{"formula": "EuBe2N2", "sg": "No. 140", "xc": "r²SCAN+rVV10", "atomic volume [Å³ per atom]": 11.3}
{"formula": "BiGa26N27", "sg": "No. 225", "xc": "r²SCANh", "atomic volume [Å³ per atom]": 9.6}
{"formula": "Sc2Ta2C3", "sg": "No. 12", "xc": "DFT (r2SCAN)", "atomic volume [Å³ per atom]": 13.5}
{"formula": "Y24Cu7FeO48", "sg": "No. 2", "xc": "r²SCAN+U", "bulk modulus B [GPa]": 151}
{"formula": "(001) Sc3MgIn surface", "sg": "No. 107", "xc": "r²SCAN+rVV10", "γ_surf [J/m^2]": 1.18}
{"formula": "K2Se5", "sg": "P212121", "xc": "hybrid DFT (HSE06)", "theoretical bandgap energy [eV]": 1.60}
{"formula": "tantalum pentoxide", "sg": "No. 59", "measured": "Ta2O5 (Amm2): band gap = 4.0 eV (powder, diffuse reflectance)", "xc": "hybrid DFT (HSE06)", "theoretical direct band gap [eV]": 4.52}
{"formula": "C2H6N4S2", "sg": "C2/c", "xc": "G0W0 with the Bethe-Salpeter equation (from r²SCAN)", "remark": "estimated for the indirect exciton, with the direct one at 4.28 eV", "theoretical G0W0+BSE optical gap [eV]": 4.13}
{"formula": "molybdenum borocarbide", "sg": "No. 63", "measured": "density = 8.74 g/cm³ (from unit cell)", "xc": "DFT (r2SCAN)", "density [g cm⁻³]": 8.62, "E_hull (compound itself excluded from the hull) [meV atom⁻¹]": 62, "cohesion energy [eV per atom]": 6.53, "DOS at E_F [per eV per atom]": 0.36}
{"formula": "GeSi3", "sg": "No. 115", "case": "Al interstitial (Al_i)", "xc": "a hydrogen-like model (on r²SCAN's band mass)", "remark": "a hydrogen-like estimate", "E_C − E_D (HSE06) [eV]": 0.03, "deepest defect transition level measured from the nearer of the VBM and CBM (HSE06) [eV]": 0.03}
{"formula": "Ba3Mo2O7", "sg": "No. 139", "xc": "hybrid DFT (HSE06)", "largest atomic magnetic moment [μ_B]": 0.95, "spontaneous magnetization [T]": 0.00}
{"formula": "Tm2TiO5", "sg": "No. 62", "xc": "DFT (PBEsol)", "PBEsol E_g of the non-f bands at the Hubbard-I valence [eV]": 3.4}
{"formula": "rhombohedral perovskite LaCuO3", "xc": "DFT (PBEsol)", "density [g cm⁻³]": 7.38, "E_hull (compound itself excluded from the hull) [meV atom⁻¹]": -18, "DOS at E_F [per eV per atom]": 0.28}
{"formula": "rhodium(III) oxide(II)", "xc": "DFT (r2SCAN)", "magnetic moment per atom [Bohr magnetons per atom]": 0.00}
{"formula": "V6NiGa", "sg": "No. 200", "xc": "DFT (r2SCAN)", "magnetic moment per atom [Bohr magnetons per atom]": 0.35}
{"formula": "HfTa2Te6", "sg": "No. 12", "xc": "rev-vdW-DF2", "density [g cm⁻³]": 8.74, "E_hull (compound itself excluded from the hull) [meV atom⁻¹]": 40, "DOS at E_F [per eV per atom]": 0.62}